DFT results

We ran MS-PBEl on iron-site zinc in Ta4FeP in P4/mcc, #124 (1 in 4) and found that its N(E) within ~0.4 eV of EF is 0.771 states/eV per atom. When Ca3Ni4Si4N3 in I4/mmm is calculated with PBEsol+DMFT, the largest long-lived d-shell local moment in the paramagnetic state is 0.040 μB and the max. instantaneous d moment is 0.971 μB. When vanadium-site tantalum (site 1 of 3) in TiV3O8 in P1, #1 (1 in 9) is calculated with DFT (LDA) (remark: doubtful: it includes the strain energy of another functional's geometry), the ΔE_sub is -1.52 eV. We ran r2SCAN+rVV10 on a neutral vacancy on the oxygen sublattice (site 1 of 2) in SrW2O6 in C2/m, #12 (27-atom cell, from the pure elements) (remark: doubtful: it includes the strain energy of another functional's geometry) and found that its formation energy is 5.69 eV. When oxygen-site bromine (next to 1 Sn and 2 Ti) in Sn2TiO4 in P42/mbc, #135 (1 in 16) is calculated with DFT-HSE06, the computed widest gap in the density of states around EF is 1.512 eV, the computed E_LUMO − E_HOMO is 1.512 eV, the total spin magnetic moment of the cell is 1 μB and the maximum site-projected spin moment is 0.360 μB. In experiments on Sn2TiO4 (P42/mbc), the optical gap is 1.5 eV (roughly, the onset of the photovoltage, at an unstated temperature, by surface photovoltage spectroscopy, on a powder). We ran DFT-HSE06 on tin-site gallium in NiAuSnSb in P3m1, #156 (1 in 9) and found that its ΔE_sub is -0.10 eV. When copper-site cadmium in rhombohedral LaCuO3 (12.5% Cd) is calculated with DFT-HSE06 (remark: doubtful: this method may have relaxed the cell to another structure than the given one), the N(E) within ~0.4 eV of EF is 0.112 states/eV per atom. When platinum-site antimony in a sheet of MnPt3O8 (1 in 9) is calculated with PBEsol+DMFT, the largest long-lived d-shell local moment in the paramagnetic state is 3.493 μB and the max. instantaneous d moment is 3.630 μB. We ran r2SCAN+D3(BJ) on Ca substituting for Ga (site 1 of 2) in gamma-GaSe in R3m (1 in 14) and found that its unit-cell edge length a is 3.795 Å, its length of lattice vector c is 24.31 Å, its avg. dopant–NN distance (4 neighbors) is 2.851 Å and its ΔV/V (per-atom volumes) is 3.011 %. When a (100)-cut slab of InAl2P2As (about 8 Å thick (on the ordered crystal's own axes), with Sb for the outermost As) is calculated with sX-LDA, the ionization potential (IP) is 5.25 eV. We ran r2SCAN+SOC on Hf substituting for Sr in SrRuRhP2 in I-4m2 (1 in 5) (remark: doubtful: it includes the strain energy of another functional's geometry) and found that its ΔE_sub is 3.73 eV. When the (100) surface plane of ordered In0.4Al0.6N in C2, #5 (10.9 Å film) is calculated with PET-OMat-S (machine-learned potential), the surface energy γ is 2.43 J/m2. When the (110) surface plane of elemental silicon in Ia-3, #206 (9.3 Å film, hydrogen-capped) is calculated with DFT (LDA), the ionization potential (IP) is 4.61 eV. We ran DFT-HSE06 on the (100) surface plane of PtZn3 in I4/mmm, #139 (9.3 Å film) (remark: doubtful) and found that its E_vac − EF is 4.40 eV. We ran DFT-r2SCAN on a neutral vacancy on the antimony sublattice in ordered InAs0.6Sb0.4 in C2/m, #12 (30-atom cell) and found that its N(E) within ~0.4 eV of EF is 0.405 states/eV per atom. When a neutral vacancy on the selenium sublattice (site 7 of 7) in ordered TaWS0.5Se3.5 in Pm, #6 (24-atom cell, from the pure elements) is calculated with r2SCAN+rVV10+SOC (remark: doubtful: it includes the strain energy of another functional's geometry), the formation energy is 3.44 eV. We ran DFT (LDA) on the (111) surface of NbRh3 in Pm-3m (8.9 Å film) (remark: doubtful: it includes the strain energy of another functional's geometry) and found that its surface energy γ is 2.79 J/m2. We ran DFT-HSE06 on Sr2SnO2S2 in C2/m, #12 and found that its computed widest gap in the density of states around EF is 3.494 eV and its computed E_LUMO − E_HOMO is 3.494 eV. We ran HISS on molybdenum-site tantalum in TiNbMo in P3m1, #156 (1 in 9) and found that its N(E) within ~0.4 eV of EF is 0.777 states/eV per atom. We ran DFT (LDA) on tin-site bismuth in Cd2HfSnO6 in R3, #146 (1 in 4) (remark: doubtful: it includes the strain energy of another functional's geometry) and found that its ΔE_sub is 2.87 eV. When Au2GaSb in I-42d, #122 is calculated with DFT-HSE06, the computed electronic band gap is 0.00 eV. When the (10-10) surface plane of Ti2TaZn6 in P6/mmm, #191 (18.9 Å film) is calculated with HSEsol, the E_vac − EF is 4.66 eV. When the (11-20) surface plane of nickel(III) fluoride in R-3, #148 (12.0 Å film) is calculated with DFT-HSE06, the conduction band minimum below the vacuum level is 8.97 eV. When the (11-20) surface plane of Na4BaAs2 in R-3m, #166 (12.5 Å film) is calculated with DFT-HSE06, the computed electronic band gap is 0.92 eV.